Formula; Space group; Case; Theory; Remark; Result; lab value
PdGeSb₂S₆; C2/m, monoclinic; -; r²SCAN+rVV10; -; formation energy -0.3 eV per atom; -
BaCo₂GeO₆; I4/mmm, tetragonal; -; r²SCAN+U; -; volume 14 Å³ per atom; -
TiMoGe2; C2/c; no spin; DFT (r2SCAN); -; volume 16 Å³ per atom; -
In2Al; P-1; -; DFT (r2SCAN); -; volume 23 Å³ per atom; -
La₂Sm₃Th₃O₁₂; R3m, rhombohedral; -; r²SCAN0; -; volume 16 Å³ per atom; -
NiVF₄; P2₁2₁2, orthorhombic; -; r²SCAN+U; -; "largest atomic moment 2.26 μB; magnetisation 0.00 T; lead of parallel spins over the best other order -22 meV per magnetic atom"; -
NiB3; I4/mmm; -; DFT (r2SCAN); -; magnetic moment 0.0 μB per atom; -
ZrRuF₈; C2/c, monoclinic; -; r²SCAN+rVV10; -; formation energy -3.0 eV per atom; -
Cu₃Zn₂O₅; P-1, triclinic; -; DFT (r2SCAN); -; magnetic moment 0.0 μB per atom; -
SiF₄; I-43m, cubic; (321) surface plane; r²SCAN+D4; -; surface energy 0.1 J/m²; -
Ca₅GeP₂; C2/c, monoclinic; -; DFT (r2SCAN); -; "density 2.62 g/cm³; energy above competing phases 8 meV/atom; cohesive energy 3.73 eV/atom"; -
SiSe₂; P2₁/c, monoclinic; -; r²SCAN+rVV10; -; volume 27 Å³ per atom; SiSe2 (Ibam): volume 28.28 Å³/atom (diffraction)
Fe3ZnN; Pm-3m; (111) surface; DFT (r2SCAN); -; work function 5.2 eV; -
Cu4MnFeO6; Cm; -; r²SCAN+U; -; bulk modulus 124 GPa; -
FeAsTe; P2₁2₁2, orthorhombic; -; the RPA on formation and cohesion (on r²SCAN's orbitals); from grey As; formation energy by the RPA -0.24 eV per atom; -
Hg4SiO4; P-421c; -; r²SCAN+rVV10; -; volume 18 Å³ per atom; -
Mg₂Ga₂O₅; P2₁/m, monoclinic; -; DFT (r2SCAN); -; computed least direct gap 3.40 eV; -
LuOsPd; P3m1; -; DFT (r2SCAN); -; "density 14.83 g/cm³; energy above competing phases 83 meV/atom; cohesive energy 6.11 eV/atom; states at Fermi level 0.68 per eV per atom"; -
Cu₃(PO₄)₂; P2₁/c, monoclinic; -; DFT (r2SCAN); -; formation energy -1.6 eV per atom; Cu3(PO4)2 (P-1): formation enthalpy -2231.4 kJ/mol (298 K)
HfTiFe₃Ga; R3m, rhombohedral; (10-11) surface plane; DFT (r2SCAN); -; surface energy 2.2 J/m²; -
BiRhRuO₆; P4mm, tetragonal; -; r²SCAN+rVV10; -; volume 13 Å³ per atom; -
YAu₃O₃; C2/m, monoclinic; -; DFT (r2SCAN); -; magnetic moment 0.0 μB per atom; -
SrPtS2; Cmcm; -; DFT (r2SCAN); -; formation energy -1.3 eV per atom; -
LiAg4Fe3F14; R-3m; -; DFT (r2SCAN); -; "density 5.00 g/cm³; energy above competing phases 19 meV/atom; cohesive energy 3.93 eV/atom"; -
NaIrSi; P4/nmm, tetragonal; -; r²SCAN+rVV10; -; magnetic moment 0.0 μB per atom; -
Ti₇WCo₁₆Si₈; Fm-3m, cubic; -; DFT (r2SCAN); -; volume 12 Å³ per atom; -
B2 ScPt; Pm-3m, cubic; -; DFT (r2SCAN); -; "shear modulus 43.1 GPa; Young's modulus 118 GPa"; -
Hf₂VN₄; Fd-3m, cubic; -; DFT (r2SCAN); -; magnetic moment 0.0 μB per atom; -
Cs₂AgVS₄; Fddd, orthorhombic; -; hybrid DFT (HSE06); -; computed band gap 2.5 eV; -
BaAl2I8; P-4n2; -; hybrid DFT (HSE06); -; computed least direct gap 4.45 eV; -
AgRhTe₂; R3m, rhombohedral; -; DFT (r2SCAN); -; bulk modulus 73 GPa; -
SrCaAgF₅; Immm, orthorhombic; -; DFT (r2SCAN); -; magnetic moment 0.0 μB per atom; -